Simulation summary

| crystal | symmetry | case | functional | remark | volume [Å3/atom] | observed |
|---|---|---|---|---|---|---|
| trigonal TaRu2Co3 | P3m1 | - | PBEsol | - | 12.6 | - |
| tiemannite (HgSe) | - | - | LDA | - | 28.1 | volume 28.07 Å³/atom (diffraction) |
| trigonal ordered WS1.5Te0.5 | P3m1 | -1.2% [1-100] uniaxial strain | SevenNet-l3i5+D3(BJ) (machine-learned potential) | - | 19.0 | - |
| orthorhombic Sc2YAl3O9 | Cmmm | at 6 GPa | PBE | - | 9.7 | - |
| monoclinic Mn3Fe3Ga2 | C2/m | biaxially strained by +0.8% in the (010) plane | PBEsol | - | 11.6 | - |
| CsAuAgCl3 | Ama2 | - | MACE-MPA-0 (machine-learned potential) | - | 35.9 | - |
| orthorhombic CuGaCl4 | Cmmm | - | rev-vdW-DF2 | - | 21.2 | CuGaCl4 (P-42c): volume 24.90 Å³/atom (288 K, diffraction) |
| η2-AlCu | - | +3% [001] uniaxial strain | r2SCAN | - | 13.9 | unstrained AlCu (C2/m): volume 14.03 Å³/atom (diffraction) |
| cubic Na3PS4 | - | +4.5% [111] uniaxial strain | optB88-vdW | - | 21.3 | unstrained Na3PS4 (P-421c): volume 21.44 Å³/atom (300 K, diffraction) |
| antifluorite Mg2Pb | - | - | PBE | - | 27.5 | volume 26.38 Å³/atom (293 K, diffraction) |
| spinel ZnMn2O4 | - | +2.4% [001] uniaxial strain | PBEsol | not the ground state | 10.9 | unstrained ZnMn2O4 (I41/amd): volume 10.80 Å³/atom (diffraction) |
| orthorhombic CoZnSiO4 | Imma | biaxially strained by -2% in the (100) plane | PET-OMat-S (machine-learned potential) | - | 9.9 | - |
| rhombohedral Ba3WO6 | R-3 | biaxially strained by +1.6% in the (0001) plane | r2SCAN | - | 18.7 | - |
| tetragonal TiAl2 | I4/mmm | - | LDA | - | 15.3 | TiAl2 (Cmmm): volume 16.09 Å³/atom (diffraction) |
| trigonal TaSi5C6 | P3m1 | - | r2SCAN | - | 11.0 | - |
| Na4FeO3 | Cc | -1% uniaxial strain along [001] | r2SCAN | - | 14.5 | unstrained Na4FeO3 (Cc): volume 14.99 Å³/atom (diffraction) |
| tetragonal Mn2Sb | P4/nmm | - | rSCAN | - | 18.7 | volume 18.17 Å³/atom (diffraction) |
| cubic ordered SrTe0.75Se0.25 | Pm-3m | - | SevenNet-0 (machine-learned potential) | - | 36.4 | - |
| SrTiO3 | Amm2 | - | SevenNet-l3i5 (machine-learned potential) | - | 12.4 | SrTiO3 (Pm-3m): volume 11.91 Å³/atom (diffraction) |
| rhombohedral Sb2Te3 | R-3m | - | CHGNet 0.3.0+D3(BJ) (machine-learned potential) | - | 31.6 | volume 31.24 Å³/atom (diffraction) |
| tetragonal As | P4/mmm | - | PBE+D3(BJ) | - | 19.5 | As (R-3m): volume 21.53 Å³/atom (diffraction) |
| MoAsI | P-6m2 | - | rev-vdW-DF2 | - | 21.6 | - |
| SnSi5Ge6 | Cm | - | PBE | - | 23.2 | - |
| rhombohedral SiC4 | R3m | biaxially strained by +1% in the (0001) plane | PBE | - | 7.7 | - |
| cubic La3GdPt4Bi4 | P-43m | -0.75% [001] uniaxial strain | PBE | - | 27.6 | - |
| Ge3Si2C | P3m1 | -1% biaxial strain in the (11-20) plane | PET-OMat-S (machine-learned potential) | - | 18.3 | - |
| NaLaW2O8 | I-4 | +1% uniaxial strain along [001] | PBE | - | 14.4 | - |
| tetragonal HfO2 | - | - | PET-OMAD-S (machine-learned potential) | - | 10.9 | HfO2 (P21/c): volume 11.53 Å³/atom (diffraction) |
| AlTaO4 | Cmc21 | - | MACE-MPA-0 (machine-learned potential) | - | 12.2 | AlTaO4 (C2/m): volume 11.73 Å³/atom (diffraction) |
| GeSi3 | P-6m2 | -0.75% biaxial strain in the (11-20) plane | GFN1-xTB (tight binding) | - | 22.3 | - |
| hexagonal ordered In0.5Ga0.5S0.5Se0.5 | P-6m2 | - | PBE+D3(BJ) | - | 25.3 | - |
| trigonal Te | P3121 | - | r2SCAN+rVV10+SOC | - | 34.4 | volume 33.94 Å³/atom (diffraction) |